formula & space group & functional & result & lab value \\
\hline
tetragonal CaNd$_{2}$S$_{2}$F$_{4}$ & I4/mmm, #139 & DFT-r2SCAN & CBM effective mass 0.45 mₑ & - \\
RaLaCuTe3 & Cmcm & r²SCAN+rVV10 & EFG tensor eigenvalue V$_{zz}$ for Cu -1.04 ×10²¹ V/m²; quadrupole asymmetry parameter for copper 0.06; modulus of the copper nuclear quadrupole coupling e²Qq/h 5.54 MHz; highest nuclear quadrupole resonance frequency of copper 2.77 MHz & - \\
C2H2AgN7O4 & P212121, #19 & r²SCAN+rVV10 & V/N 11.0 Å³ per atom & volume = 11.46 Å³/atom (173 K, diffraction) \\
monoclinic RbKAgP & P2$_{1}$/m, #11 & r²SCAN+SOC & r2SCAN band gap with spin-orbit coupling 1.46 eV & - \\
orthorhombic Ca$_{3}$Ag$_{2}$Sn$_{3}$ & Cmcm, #63 & DFT-r2SCAN & reflectance (λ = 450 nm) 52 %; reflectance (λ = 550 nm) 54 %; reflectance (λ = 633 nm) 50 %; reflectance (λ = 650 nm) 50 % & - \\
monoclinic AgScF$_{4}$ & P2$_{1}$/c, #14 & DFT-HSE06 & computed band gap E$_{g}$ 4.25 eV & - \\
tetragonal LaCuGeN & P4/nmm, #129 & DFT-r2SCAN & lightness (L*) 62; a* value 13; CIELAB b* 4; CIELAB chroma C* 14 & - \\
orthorhombic PuAl$_{2}$Si$_{2}$ & Imma, #74 & DFT-r2SCAN & bulk resistivity times mean free path along the axis where the product is largest 184 ×10⁻¹⁶ Ω m² & - \\
tetragonal TiRh$_{2}$Pt & P4/mmm, #123 & DFT-r2SCAN & reflectance (λ = 450 nm) 72 %; reflectance (λ = 550 nm) 64 %; reflectance (λ = 633 nm) 65 %; reflectance (λ = 650 nm) 67 % & - \\
monoclinic TlNpBr$_{6}$ & C2/m, #12 & DFT-HSE06 & computed smallest valence-to-conduction band separation at the same k-point 1.86 eV & - \\
rhombohedral germanium(II) telluride & R$\bar{3}$m, #166 & r²SCAN+rVV10 & B$_{0}$ 28 GPa & GeTe (rhombohedral, R3m): bulk modulus = 38.7 GPa (ceramic, 300 K, derived from ultrasonic sound velocities) \\
rhombohedral ordered Zr$_{0.75}$Ti$_{0.25}$Al$_{2}$ & R3m, #160 & DFT-r2SCAN & average Zr Bader charge 0.94 e; average Ti Bader charge 0.89 e; average Al Bader charge -0.46 e & - \\
Fe15Rh & Pm-3m & DFT-r2SCAN & net magnetization 2.57 μB/atom & - \\
Mg2PtGa2 & C2/m & DFT-r2SCAN & shortest Pt–Ga bond length 2.49 angstrom; shortest Ga–Ga bond length 2.51 angstrom; shortest Mg–Ga bond length 2.73 angstrom; shortest Mg–Pt bond length 2.77 angstrom & - \\
tetragonal EuMnBi$_{2}$ & I4/mmm, #139 & r²SCAN+U & mean combined spin moment of each Eu atom and the polarization it induces 7.03 μB; mean combined spin moment of each Mn atom and the polarization it induces 4.59 μB & - \\
tetragonal MnNi$_{4}$Pt$_{4}$ & I4/mmm, #139 & DFT-r2SCAN & optical absorption per unit volume of a small spherical particle in water between 400 and 700 nm 14 μm²/μm³; optical absorption per unit volume of a small spherical particle in water between 700 and 1350 nm 3.8 μm²/μm³ & - \\
tetragonal FeNi$_{4}$Pt$_{4}$ & I4/mmm, #139 & DFT-r2SCAN & V/N 13.0 Å³ per atom & - \\
tetragonal Sr$_{2}$Au$_{4}$In$_{3}$Bi & P$\bar{4}$m2, #115 & DFT-HSE06 & computed fundamental gap including spin–orbit effects 0.00 eV & - \\
tetragonal BaAu$_{11}$ & I4$_{1}$/amd, #141 & DFT-r2SCAN & avg. Bader vol. (Ba) 25.0 Å^3; avg. Bader vol. (Au) 19.8 Å^3 & - \\
Na2B2O4(OH)4·6H2O & P-1 & r²SCAN+rVV10 & avg. Bader vol. (Na) 8.1 Å^3; avg. Bader vol. (H) 1.9 Å^3; avg. Bader vol. (B) 1.2 Å^3; avg. Bader vol. (O) 16.3 Å^3 & - \\
monoclinic Fe$_{2}$P$_{3}$S & Pm, #6 & DFT-r2SCAN & avg. Bader vol. (Fe) 9.5 Å^3; avg. Bader vol. (P) 14.6 Å^3; avg. Bader vol. (S) 15.4 Å^3 & - \\
rhombohedral TaV$_{2}$C$_{2}$ & R$\bar{3}$m, #166 & DFT-r2SCAN & absorptive part of the interband relative permittivity at 3 eV 15; absorptive part of the interband relative permittivity at 5 eV 11 & - \\
monoclinic Ag$_{3}$AlTe$_{3}$ & P2$_{1}$/c, #14 & r²SCAN+rVV10 & occupied Te 5p band center relative to the valence band maximum -2.56 eV & - \\
hexagonal Y$_{3}$Rh$_{9}$Sn$_{3}$B$_{2}$ & P$\bar{6}$2m, #189 & DFT-r2SCAN & rigidity modulus 76.8 GPa; tensile modulus 201 GPa; Poisson ratio 0.31; crystal density 9.68 g/cc; incompressibility K 178 GPa; A^U 0.15 & - \\
triclinic BiCuO(AsO$_{4}$) & P$\bar{1}$, #2 & r²SCAN+U & V/N 13.7 Å³ per atom & - \\
tetragonal Mg$_{3}$Si$_{2}$ & P4$_{3}$2$_{1}$2, #96 & DFT-r2SCAN & bulk resistivity times mean free path along the axis where the product is largest 35.4 ×10⁻¹⁶ Ω m² & - \\
VPt9Al2 & P4/mmm & DFT-r2SCAN & EFG tensor eigenvalue V$_{zz}$ for V -2.58 ×10²¹ V/m²; quadrupole asymmetry parameter for vanadium 0.00; modulus of the vanadium nuclear quadrupole coupling e²Qq/h 3.24 MHz; highest nuclear quadrupole resonance frequency of vanadium 0.694 MHz; EFG tensor eigenvalue V$_{zz}$ for Al 0.04 ×10²¹ V/m² & - \\
FeNpI6 & P-31m & r²SCAN+U+rVV10 & N$_{V}$ (300 K) 1.5e+20 cm⁻³; splitting between the top valence band and the next same-spin band 0.00 eV; energy separation between the spin-up and spin-down valence-band maxima 0.07 eV & - \\
monoclinic RbNpCl$_{5}$ & C2/c, #15 & r²SCAN+U & absolute local spin moment on Np including SOC 2.70 μB & - \\
orthorhombic VCr$_{2}$Ru$_{5}$ & Fmm2, #42 & DFT-r2SCAN & EFG tensor eigenvalue V$_{zz}$ for V 1.49 ×10²¹ V/m²; quadrupole asymmetry parameter for vanadium 0.65; modulus of the vanadium nuclear quadrupole coupling e²Qq/h 1.88 MHz; highest nuclear quadrupole resonance frequency of vanadium 0.384 MHz; EFG tensor eigenvalue V$_{zz}$ for Cr 0.66 ×10²¹ V/m²; quadrupole asymmetry parameter for chromium 0.22 & - \\
triclinic C$_{9}$H$_{11}$ClN$_{2}$O & P$\bar{1}$, #2 & r²SCAN+rVV10 & avg. Bader vol. (C) 10.6 Å^3; avg. Bader vol. (H) 4.7 Å^3; avg. Bader vol. (O) 19.7 Å^3; avg. Bader vol. (N) 13.7 Å^3; avg. Bader vol. (Cl) 35.0 Å^3 & - \\
orthorhombic Ti$_{2}$CrGe$_{6}$ & C222, #21 & DFT-r2SCAN & computed band gap E$_{g}$ 0.00 eV & - \\